Simulation summary

| Crystal | Symmetry | Case | Functional | Remark | Result | measured |
|---|---|---|---|---|---|---|
| PdCa$_{2}$Si | Amm2, no. 38 | - | r²SCAN | - | DOS within ~0.2 eV of E$_{F}$ 0.541 states/eV per atom; ⟨v$_{F}$⟩ 4.208 10⁵ m/s; intraband plasma frequency ω$_{p}$ (isotropic average) 3.771 eV; direction-averaged ρλ 18.68 10⁻¹⁶ Ω m² | - |
| BaMg4Ga2Si | P4/mmm | - | r²SCAN | - | formation enthalpy -0.31 eV/atom | - |
| Hg2SnSiAs4 | I-4 | - | GGA-PBEsol | without LO-TO splitting | ω$_{max}$(Γ) 358 cm^-1 | - |
| CrK$_{2}$H$_{5}$ | P4/mmm, no. 123 | - | HISS | - | largest single-site spin moment (m$_{max}$) 2.435 μB | - |
| Zr$_{3}$CN$_{2}$ | P$\bar{6}$2m, no. 189 | - | PET-OMAD-S (machine-learned potential) | - | Voigt–Reuss–Hill shear modulus 83.15 GPa; Hill-averaged Young's modulus 220.4 GPa; second-order elastic constant C$_{11}$ 360.6 GPa; second-order elastic constant C$_{12}$ 130.1 GPa; second-order elastic constant C$_{13}$ 96.16 GPa; second-order elastic constant C$_{33}$ 545.8 GPa | - |
| SnZn$_{2}$SiO$_{6}$ | R3, no. 146 | - | MGGAC | - | hole eff. mass (directional harmonic avg.) 2.433 mₑ | - |
| Mg$_{2}$CaLa$_{3}$ | P4/mmm, no. 123 | - | AM05 | - | DOS within ~0.2 eV of E$_{F}$ 0.900 states/eV per atom | - |
| Ni$_{3}$Ti | Fmmm, no. 69 | - | r²SCAN | - | V/N 11.5 A^3/atom | Ni3Ti (P63/mmc): volume = 11.67 Å³/atom (diffraction) |
| Ga$_{2}$Cs$_{2}$Br$_{5}$Cl | P1, no. 1 | - | GGA-PBEsol | - | Voigt–Reuss–Hill shear modulus 2.62 GPa; Hill-averaged Young's modulus 7.01 GPa; largest normal-mode wavenumber at the simulation cell's Brillouin-zone center 324.9 cm^-1; ν$_{H}$ 0.339; isotropic aggregate V$_{P}$ 1.703 km s⁻¹; aggregate shear-wave velocity V$_{S}$ 0.841 km s⁻¹ | - |
| Hf$_{3}$Te | Pm$\bar{3}$m, no. 221 | - | MS0 | - | DOS within ~0.2 eV of E$_{F}$ 0.945 states/eV per atom; ⟨v$_{F}$⟩ 3.936 10⁵ m/s | - |
| Sc$_{2}$GeO | P6$_{3}$/mmc, no. 194 | - | GGA-PBEsol | - | V/N 14.6 A^3/atom | - |
| MgCaSe$_{2}$ | R$\bar{3}$m, no. 166 | - | WC | - | hole eff. mass (directional harmonic avg.) 0.388 mₑ | - |
| Yb2BiTe | R-3m | - | HSE | without LO-TO splitting | ω$_{max}$(Γ) 116 cm^-1 | - |
| BaZn2Al | R-3m | - | MS2 | - | DOS within ~0.2 eV of E$_{F}$ 0.632 states/eV per atom; ⟨v$_{F}$⟩ 5.135 10⁵ m/s | - |
| AgAu | P$\bar{6}$m2, no. 187 | - | GGA-PBEsol | - | V/N 20.7 A^3/atom | - |
| TiZr$_{2}$Se$_{4}$Te$_{2}$ | C2/m, no. 12 | - | rev-vdW-DF2 | - | formation enthalpy -1.11 eV/atom | - |
| Ga$_{5}$AlCo$_{4}$Rh$_{2}$ | I4/mmm, no. 139 | - | r²SCAN | - | lowest q = 0 optical phonon frequency ν$_{opt}$ (minus sign if imaginary) 108.4 cm^-1 | - |
| AuPt$_{3}$ | P4/mmm, no. 123 | - | GGA-PBEsol | - | ρλ perpendicular to the c-axis 5.312 10⁻¹⁶ Ω m²; (ρλ)_c 5.809 10⁻¹⁶ Ω m² | - |
| BaLi$_{2}$S$_{2}$ | P$\bar{3}$m1, no. 164 | - | HSE | - | computed band gap 3.74 eV | - |
| YHI$_{2}$ | P6$_{3}$/mmc, no. 194 | - | r²SCAN+D3(BJ) | - | V/N 26.6 A^3/atom | - |
| RuNb$_{3}$ | Fm$\bar{3}$m, no. 225 | - | HSE | - | V/N 16.4 A^3/atom | - |
| GaInZn$_{4}$O$_{7}$ | P6$_{3}$/mmc, no. 194 | biaxial ε$_{∥}$ = +2.4%, (0001) plane | r²SCAN | - | ε(0) 10.8 | - |
| Al7PSb6 | I-4m2 | - | r²SCAN+D4 | - | hole eff. mass (directional harmonic avg.) 0.227 mₑ | - |
| La$_{3}$CdO | Pm$\bar{3}$m, no. 221 | - | optB88-vdW | - | lowest q = 0 optical phonon frequency ν$_{opt}$ (minus sign if imaginary) 74.79 cm^-1 | - |